Calculated properties

Experiment gives BiFeO3 (perovskite) a saturation moment per atom of 0.01 μB (in a saturating field, 5 K, weak ferromagnetism of canted antiferromagnet, epitaxial film, SQUID magnetometry).
Q: What does DFT-LDA give for BiFeO3 [R3c] (-1% biaxial strain in the (0001) plane) (remark: not the ground state)?
A: The magnetic moment is 0.61 μB/atom.

Q: What does PET-OMAD-S (machine-learned potential) give for ordered In0.8Al0.2Sb [R3m, no. 160]?
A: The elastic constant C44 is 18.98 GPa.

Q: What does DFT (PBE) give for Ru5GeSi4 [R-3m] (+1.2% shear strain between [1-100] and [11-20])?
A: The density of states within about 0.2 eV of the Fermi level is 0.147 states/eV per atom.

Experimentally, In2ZnSe4 (I-4) has a band gap of 1.82 eV (defect chalcopyrite, 298 K).
Q: What does HSE06@PBE give for defect chalcopyrite In2ZnSe4?
A: The calculated band gap is 1.70 eV.

Task: estimate the DFT (PBEsol) result for a 2D slab of NbSSe (remark: doubtful).
Answer: work function 5.85 eV

Task: estimate the PBE+D3(BJ) result for TaScCl8 [P2, no. 3].
Answer: electron effective mass 2.76 m_e

Task: estimate the EAM (force field) result for Fe4Co3Pd [Im-3m] (+3.6% shear strain between [001] and [110]).
Answer: energy relative to the unstrained cell 5.693 meV/atom and shear stress 4.295 GPa

Q: What does DFT (PBE) give for a 2D slab of SiSSe (on the lattice of GeSSe) (remark: without LO-TO splitting)?
A: The highest zone-center phonon is 481 cm-1.

Measurements on CaTe (Fm-3m) find a volume of 31.93 Å³/atom (diffraction).
Q: What does PET-OMat-S (machine-learned potential) give for rock-salt CaTe?
A: The volume is 32.8 Å³/atom.

Task: estimate the PBEsol+U result for grattarolaite (Fe3PO7) [R3m] (remark: not the ground state).
Answer: magnetic moment 1.36 μB/atom

Task: estimate the SevenNet-l3i5+D3(BJ) (machine-learned potential) result for TaAlO4 [C2/m, no. 12] (+1.5% shear strain between [010] and [001]).
Answer: energy relative to the unstrained cell 0.538 meV/atom and shear stress 0.963 GPa

Task: estimate the DFT (PBE) result for NiRhCo2P2 [P-62m, no. 189] (at 15 GPa) (remark: doubtful).
Answer: density of states within about 0.4 eV of the Fermi level 0.758 states/eV per atom